Calculated properties

r2SCAN run on ZrMn₂Pt₃Sb₃ (space group C222) finished: formation energy = -0.77 eV per atom
HSE06+D3 run on SrBiO₂Cl (space group Cmcm) finished: formation energy = -2.17 eV per atom
HSE06 run on cubic lithium sulphide finished: formation energy = -1.46 eV per atom [experimental value: formation enthalpy = -441.4 kJ/mol (298 K)]
r2SCAN run on Li4PtCdGe2 (space group R3m) finished: formation energy = -0.47 eV per atom